Calculated properties

Q: What does r²SCAN+rVV10 give for C4H4AgF4N2NbO [No. 64] (remark: elastically unstable)?
A: The C44 is 10.6 GPa, the C55 is 5.0 GPa and the C66 is -1.1 GPa.

Task: estimate the HSE06 hybrid DFT result for SrBi5O9 [P1].
Answer: max abs(m) in O atomic spheres 0.37 μB

Task: estimate the r2SCAN meta-GGA result for LaMg7Zn5 [No. 44].
Answer: partial DOS of La 5d states at EF per eV and La atom 0.80, partial DOS of La 4f states at EF per eV and La atom 0.085 and partial DOS of Zn 3d states at EF per eV and Zn atom 0.004

In experiments on C2H3InO5 (I-42d), the volume is 10.66 Å³/atom (298 K, diffraction).
Q: What does r²SCAN+rVV10 give for C2H3InO5 [No. 122]?
A: The cell volume per atom is 11 Å3/atom.

Task: estimate the r2SCAN meta-GGA result for Hf3PdSb7 [No. 62].
Answer: partial DOS of Hf 5d states at EF per eV and Hf atom 0.44, partial DOS of Pd 4d states at EF per eV and Pd atom 0.12, partial DOS of Sb 5s states at EF per eV and Sb atom 0.022 and partial DOS of Sb 5p states at EF per eV and Sb atom 0.20

Q: What does r²SCAN+U give for KCe(CO3)2 [No. 15]?
A: The conduction-band effective mass along the [101] axis is 27 m0.

Task: estimate the r2SCAN meta-GGA result for Heusler Co2MnSi [Fm-3m].
Answer: Bader volume averaged over Co sites 11.2 Å³, Bader volume averaged over Mn sites 9.4 Å³ and Bader volume averaged over Si sites 11.6 Å³

Task: estimate the r²SCAN+rVV10 result for Rb2NaPaS4 [No. 10].
Answer: E_hull 20 meV/atom, cohesive energy 4.43 eV/atom, density 4.15 g/cc and ΔHf (incl. SOC) -1.697 eV/atom

Q: What does r²SCAN+rVV10 give for C8H24O4P2S [No. 137]?
A: The principal component of the electric field gradient at the sulfur site is -0.025 ×10²¹ V/m², the asymmetry parameter of the electric field gradient at S is 0.00, the S quadrupolar coupling magnitude is 0.042 MHz and the highest pure quadrupole resonance frequency of sulfur is 0.021 MHz.

Q: What does r2SCAN meta-GGA give for Y2MgZr3N6 [C2/m]?
A: The real permittivity ε′ at 633 nm is -0.20 and the imaginary part of the dielectric function at 633 nm is 0.94.

Q: What does r²SCAN+rVV10 give for K2HgAuCl6 [No. 12]?
A: The formation energy from the elements is -1.3 eV/atom.

Q: What does r2SCAN meta-GGA give for BaMgPd [No. 129]?
A: The theoretical band gap Eg is 0.0 eV.

Q: What does r2SCAN meta-GGA give for PdAuO2 [No. 194]?
A: The free-carrier plasma frequency is 2.05 eV, the Fermi velocity vF (rms) is 2.66 ×10⁵ m/s, the λ × ρ0 is 33.7 ×10⁻¹⁶ Ω m², the lowest Drude plasma frequency is 0.94 eV, the Drude plasma energy (maximum over directions) is 2.41 eV and the product of resistivity and electron mean free path along the most favourable axis is 24.4 ×10⁻¹⁶ Ω m².

Task: estimate the r2SCAN meta-GGA result for Ba2Cu3F12 [No. 2].
Answer: C11 95.3 GPa, C12 51.5 GPa, C13 45.6 GPa, C22 119 GPa, C23 47.3 GPa and C33 78.0 GPa

Task: estimate the r2SCAN meta-GGA result for Mg2CrB6 [Pbam].
Answer: formation energy from the elements -0.3 eV/atom

Q: What does r2SCAN meta-GGA give for ordered YNi2Ga1.5Al0.5 [No. 115]?
A: The partial DOS of Y 4d states at EF per eV and Y atom is 0.87, the partial DOS of Ni 3d states at EF per eV and Ni atom is 0.60, the partial DOS of Ga 4s states at EF per eV and Ga atom is 0.054, the partial DOS of Ga 4p states at EF per eV and Ga atom is 0.55 and the partial DOS of Al 3p states at EF per eV and Al atom is 0.63.